{"formula": "FeCo2Ni", "sg": "P4/mmm", "case": "-2% uniaxial strain along [100]", "xc": "DFT-LDA", "net spin moment [μB per atom]": 1.47}
{"formula": "AgNiPd2", "sg": "F-43m", "case": "under 10 GPa", "xc": "DFT (PBE)", "net spin moment [μB per atom]": 0.24}
{"formula": "ReS4Se4V3", "sg": "P-6m2", "xc": "DFT-LDA", "net spin moment [μB per atom]": 0.17}
{"formula": "AlCoMnZr", "sg": "F-43m", "xc": "PW91", "net spin moment [μB per atom]": 0.24}
{"formula": "Ba2CoO7Si2", "sg": "P-42_1m", "case": "ferromagnetic", "xc": "DFT (r2SCAN)", "net spin moment [μB per atom]": 0.25}
{"formula": "AlCr4CuS8", "sg": "F-43m", "case": "biaxially strained by +1% in the (111) plane", "xc": "PBE0", "net spin moment [μB per atom]": 0.86}
{"formula": "chromium germanium tritelluride (CrGeTe3)", "sg": "R-3", "xc": "TASK", "net spin moment [μB per atom]": 0.60, "experiment": "saturation moment per atom 0.6 μB (layered van der Waals honeycomb, single crystal, 2 K, isothermal magnetization)"}
{"formula": "LiMn2S4", "sg": "Fd-3m", "xc": "DFT (PBE)", "net spin moment [μB per atom]": 0.72}
{"formula": "FeMnO6Sb2", "sg": "R3", "xc": "DFT (PBE)", "net spin moment [μB per atom]": 0.10}
{"formula": "CrAs", "sg": "Pnma", "case": "-2.4% biaxial strain in the (100) plane", "xc": "RPBE", "net spin moment [μB per atom]": 1.21, "experiment": "CrAs (zincblende, F-43m): saturation moment per atom 1.5 μB (film, 300 K, epitaxial on GaAs(001), field in plane, SQUID magnetometry)"}
{"formula": "FeNi4O16W3", "sg": "C2", "xc": "PBE+U", "net spin moment [μB per atom]": 0.50}
{"formula": "L10 MnPt", "xc": "DFT (PBE)", "net spin moment [μB per atom]": 0.00}
{"formula": "O11Sb2V4", "sg": "C2/m", "xc": "DFT (r2SCAN)", "net spin moment [μB per atom]": 0.23}
{"formula": "CoMnTe2", "sg": "Pmma", "case": "biaxially strained by -3% in the (001) plane", "xc": "DFT (PBEsol)", "net spin moment [μB per atom]": 0.52}
{"formula": "fluorite O2Pr", "sg": "Fm-3m", "case": "under 8 GPa", "xc": "DFT (r2SCAN)", "net spin moment [μB per atom]": 0.33}
{"formula": "C2Fe3Ni3", "sg": "C2", "case": "-4.5% strain along the [001] axis, no transverse cell relaxation", "xc": "DFT (PBEsol)", "net spin moment [μB per atom]": 0.74}
{"formula": "Ruddlesden–Popper SRO327", "sg": "I4/mmm", "xc": "SCAN", "net spin moment [μB per atom]": 0.33}
{"formula": "Ti2Nb2Co5Ni", "sg": "P4/mmm", "case": "-0.75% uniaxial strain along [110]", "xc": "DFT (PBE)", "net spin moment [μB per atom]": 0.43}
{"formula": "Co2FePt", "sg": "P-6m2", "xc": "LAK", "net spin moment [μB per atom]": 1.71}
{"formula": "Co2MoRu2Ta", "sg": "Imm2", "xc": "DFT (r2SCAN)", "net spin moment [μB per atom]": 0.63}
{"formula": "SrCoCO2", "sg": "P4/mmm", "xc": "DFT (PBEsol)", "net spin moment [μB per atom]": 0.15}
{"formula": "CoFe3Ni2", "sg": "C2/m", "case": "+2% strain along the [001] axis, no transverse cell relaxation", "xc": "DFT (PBEsol)", "net spin moment [μB per atom]": 1.80}
{"formula": "CoO6ReSr2", "sg": "I4/m", "xc": "PBE+U", "remark": "not the ground state", "net spin moment [μB per atom]": 0.20}
{"formula": "Au6Fe3Sr2", "sg": "R-3c", "xc": "DFT (PBE)", "net spin moment [μB per atom]": 0.00}